Computed values

alpha-NaFeO2-type KBiSe₂ / hybrid DFT (HSE06) / theoretical least direct gap: 2.10 eV [measured: KBiSe2 (alloy, Fm-3m): band gap 0.84 eV (diffuse reflectance)]
SnSb₂Te₄ [#166] / hybrid DFT (HSE06) / theoretical least direct gap: 0.46 eV
NaAlSe₂ [#140] / HSEsol / theoretical least direct gap: 3.58 eV / density: 3.87 g/cm³ / energy above competing phases: 8 meV/atom
Li2Cd2Se3 [P42/nmc] / DFT (r2SCAN) / theoretical least direct gap: 1.67 eV
AgBiSCl2 [Cmcm] / HSEsol / theoretical least direct gap: 1.99 eV / density: 5.93 g/cm³ / energy above competing phases: -28 meV/atom
Rb₃InSn₄ [#63] / hybrid DFT (HSE06) / theoretical least direct gap: 1.11 eV
SrFeZn₂H₈ [#164] / hybrid DFT (HSE06) / theoretical least direct gap: 3.54 eV
Na2ZnH4 [I-4] / hybrid DFT (HSE06) / theoretical least direct gap: 5.21 eV